Formula  Symmetry  System  Theory  Remark  Result  measured
Ca2SnPI3  P4/mmm  -  PET-OMat-S (machine-learned potential)  -  G_VRH 16.66 GPa; Young's modulus (Voigt–Reuss–Hill average) 42.61 GPa; elastic stiffness coefficient c11 72.38 GPa; elastic stiffness coefficient c12 9.15 GPa; elastic stiffness coefficient c13 13.99 GPa; elastic stiffness coefficient c33 69.67 GPa  -
hexagonal titanium orthosilicate (TiSiO4)  P-6m2  +2% uniaxial deformation along [1-100]  LDA  -  a 5.622 Å; lattice constant c 8.962 Å; theoretical density 1.924 g/cm^3; mean distance to the closest neighbouring atom 1.654 Å; smallest first-neighbour distance of titanium 1.784 Å; largest Ti–ligand distance in the first coordination shell 1.796 Å  -
tetragonal MnCoAs  P4/nmm  (001)-plane biaxial strain: -1%  PBEsol  -  volume 12.5 Å3/atom  -
orthorhombic Hf3Ti3AuAl2  Amm2  -  MACE-MPA-0 (machine-learned potential)  -  volume 18.7 Å3/atom  -
zinc-blende aluminum monophosphide  -  (110)-plane biaxial strain: -1.2%  PBEsol0  -  computed min. direct gap 4.633 eV  unstrained AlP (F-43m): smallest direct gap 3.62 eV
LaRu3Si2  P6/mmm  +1.5% uniaxial strain along [0001]  MACE-MPA-0 (machine-learned potential)  -  lowest zone-center optical phonon frequency (negative if imaginary) 59.33 cm-1  -
L12 AgPt3  Pm-3m  -  PW91  -  computed band gap 0.00 eV  -
tetragonal Mn2FeNi  P4/mmm  uniaxial [110] strain of -2.25%, laterally clamped  PBE  -  mean distance to the closest neighbouring atom 2.438 Å; smallest first-neighbour distance of nickel 2.474 Å; largest Ni–ligand distance in the first coordination shell 2.513 Å  -
Ga2SeS  -  sheet  PBEsol  doubtful  ionization potential 6.06 eV  -
trigonal ordered Cd0.5Zn0.5S  P3m1  -  r²SCAN  doubtful: it includes the strain energy of another functional's geometry  ΔHf -0.87 eV atom⁻¹  -
monoclinic InGaAl2Se6  Cm  (001) plane strained biaxially by +2.4%, remaining dimensions unchanged  GLLB-SC  -  computed min. direct gap 2.445 eV  -
hcp aluminium  P63/mmc  -  EAM (force field)  -  incompressibility 81 GPa  Al (Fm-3m): bulk modulus 75.5 GPa (293 K, 99.99% purity)
monoclinic BeCd4Zn3Se8  Pm  -  r2SCAN+D4  doubtful: it includes the strain energy of another functional's geometry  ΔHf -0.75 eV atom⁻¹  -
BiInSe3  -  nanosheet  LDA  -  electron affinity 5.42 eV  -
ZrGeO4  P-4m2  at 3 GPa  PBE  doubtful  directional harmonic mean hole mass ⟨1/mh*⟩⁻¹ 1.519 m0  -
Pt3Ni5Si4  P3m1  +2.25% biaxial strain in the (10-10) plane  rSCAN  -  near-Fermi-level density of states (DOS, window half-width ≈ 0.4 eV) 0.386 states/eV per atom  -
monoclinic Sc2InAl3N6  Cm  (001)-plane biaxial strain: -4.5%  r²SCAN  doubtful  directional harmonic mean hole mass ⟨1/mh*⟩⁻¹ 0.814 m0  -
W2MoO9  Cmmm  -3% biaxial strain in the (100) plane  PBEsol  -  computed min. direct gap 0.935 eV  -
Al2TeSe  R3m  -  MACE-MPA-0+D3(BJ) (machine-learned potential)  -  G_VRH 16.21 GPa; Young's modulus (Voigt–Reuss–Hill average) 41.12 GPa; elastic stiffness coefficient c11 69.08 GPa; elastic stiffness coefficient c12 23.24 GPa; elastic stiffness coefficient c13 15.90 GPa; elastic stiffness coefficient c33 35.05 GPa  -
GST-124 (GeSb2Te4)  -  nanosheet  PBEsol  -  mean 2D Young's modulus 88.99 N/m  -
Pb3S2Se  P-3m1  -  GW (G₀W₀@PBE)  -  computed band gap 0.62 eV  -
tetragonal Fe6CoPt  P4/mmm  (100)-plane biaxial strain: -0.8%  PW91  -  near-Fermi-level density of states (DOS, window half-width ≈ 0.2 eV) 0.646 states/eV per atom; spin polarisation near the Fermi level -34.07 %; largest single-site spin moment (m_max) 2.717 μ_B  -
cubic Ba2BiTaO6  -  +3% uniaxial deformation along [111]  PBEsol  -  volume 15.8 Å3/atom  -
TiVGe2Si2  C2  -  LDA  doubtful: it includes the strain energy of another functional's geometry  ΔHf -0.47 eV atom⁻¹  -
trigonal VNb3S4Se4  P-3m1  (0001)-plane biaxial strain: +1%  PBE+D3(BJ)  doubtful  largest single-site spin moment (m_max) 0.713 μ_B  -
cubic Cu4Zn4AsP3  P-43m  (001)-plane biaxial strain: +1.5%  PBE  doubtful  ΔE vs. the undeformed cell 1.441 meV atom⁻¹  -
orthorhombic GeSi5  Pmma  -0.8% uniaxial deformation along [010]  GFN1-xTB (tight binding)  -  electron effective mass 0.35 m0  -
cubic Sc3TiN4  Pm-3m  (110)-plane biaxial strain: +1.5%  PET-OMAD-S (machine-learned potential)  -  volume 10.8 Å3/atom  -
AuAg3In4  P3m1  +2.4% uniaxial strain along [0001]  RPBE+D3  -  near-Fermi-level density of states (DOS, window half-width ≈ 0.2 eV) 0.305 states/eV per atom  -
trigonal ordered Hg0.25Zn0.75O  P3m1  -  AM05  -  volume 13.1 Å3/atom  -
trigonal zirconium(IV) selenide (ZrSe2)  P-3m1  -4.5% uniaxial deformation along [11-20]  PBE+rVV10L  without LO-TO splitting  highest optical phonon frequency at Γ 251 cm-1  -
rhombohedral diindium trisulfide (In2S3)  R-3c  (0001)-plane biaxial strain: +0.8%  PBE  -  a 6.716 Å; lattice constant c 17.76 Å; theoretical density 4.680 g/cm^3; mean distance to the closest neighbouring atom 2.603 Å; smallest first-neighbour distance of sulfur 2.603 Å; largest S–ligand distance in the first coordination shell 2.742 Å  unstrained In2S3 (R-3c): a = 6.561, c = 17.57 Å (diffraction); unstrained In2S3 (β, I41/amd): density 4.63 g/cm³ (300 K)